Task: estimate the rSCAN result for TaAl (space group P4/mmm).
Answer: density of electronic states g(E) within roughly 0.2 eV on either side of the Fermi level 0.395 states/eV per atom and mean Fermi velocity ⟨v_F⟩ 5.906 10⁵ m/s

Task: estimate the LAK result for ScBiAl2O6 (space group I-42m).
Answer: calculated energy gap 3.52 eV

Q: What does HSE06@PBE give for ordered MgSn0.5Ge0.5O3 (space group R3) (+4.5% shear deformation between [1-100] and [0001])?
A: The calculated energy gap is 5.16 eV.

Q: What does PET-OMAD-S+D3(BJ) (machine-learned potential) give for ordered Mg0.5Zn0.5O (space group P3m1) (+1% (10-10) biaxial strain)?
A: The strain energy is 1.111 meV per atom and the mean in-plane stress σ_∥ (positive = tensile) is 1.556 GPa.

Task: estimate the revPBE result for ordered Hf0.25Zr0.75N (space group P-3m1) (P = 12 GPa).
Answer: calculated energy gap 0.00 eV

Task: estimate the EAM (force field) result for L12 TaCo3 (space group Pm-3m) (remark: without LO-TO splitting).
Answer: maximum zone-center phonon frequency (no LO-TO splitting) 285 cm⁻¹

Q: What does rigid-ion Morse (force field) give for rutile GeO2 (space group P42/mnm) (+1.6% biaxial strain in the (001) plane)?
A: The volume is 9.6 A^3/atom.
Experiment gives unstrained GeO2 (P42/mnm) a volume of 9.20 Å³/atom (diffraction).

Task: estimate the LDA result for Si3GeN4SeO (space group P1) (remark: doubtful).
Answer: hole conductivity effective mass (directional harmonic mean) 1.544 m_e